DFT results

- In₃Al₃N₄As₂ (P3m1, No. 156): DFT (PBEsol) energy of formation -0.28 eV per atom
- Ni₂In₃ (P3̄m1, No. 164): WC energy of formation -0.20 eV per atom [measured: formation enthalpy -104 kJ/mol (at 298 K)]
- In₂GaS₃ (P3̄m1, No. 164): DFT (PBEsol) energy of formation -0.47 eV per atom
- Mo₂S₃Se (P3̄m1, No. 164), 20% unlike-species pairs, P3̄m1 ordering: PBE+D3(BJ) energy of formation -0.92 eV per atom